DFT results

Li3AsO4 in Pmn21, +0.5% biaxial strain in the (001) plane; DFT (PBE); mean electron effective mass: 0.61 m_e
Cl4 Cs6 O1 in R-3c, +1% (0001) biaxial strain; PET-OMat-S+D3(BJ) (machine-learned potential); volume: 39.3 Å³/atom; vs expt.: unstrained Cl4 Cs6 O1 (R-3c): volume = 38.18 Å³/atom (diffraction)
manganite (HMnO2); MACE-MPA-0 (machine-learned potential); volume: 8.9 Å³/atom; vs expt.: volume = 8.45 Å³/atom (diffraction)
ordered Sc0.75Al0.25N in R-3m; DFT (PBEsol); lattice constant a: 3.100 Å; lattice constant c: 30.21 Å; density: 4.317 g/cm³; mean distance to the nearest neighbour: 2.176 Å; shortest distance from Sc to its first shell of neighbours: 2.213 Å; longest distance from Sc to its first shell of neighbours: 2.216 Å
As1 B1 Ga1 Sb1 in R3m, at 2.5 GPa; PET-OMAD-S (machine-learned potential); volume: 18.9 Å³/atom
Cu2PbO2 in C2/c, +4.5% shear strain between [100] and [010]; PET-MAD-S 1.6 (machine-learned potential); energy relative to the unstrained cell: 1.688 meV/atom; shear stress: 0.825 GPa
ordered PbZr0.5Ti0.5O3 in P4mm, +2.4% (001) biaxial strain; DFT-LDA; mean electron effective mass: 0.85 m_e
Pr6Ni3Sn14 in Pmm2; DFT (PBE); formation energy: -0.58 eV/atom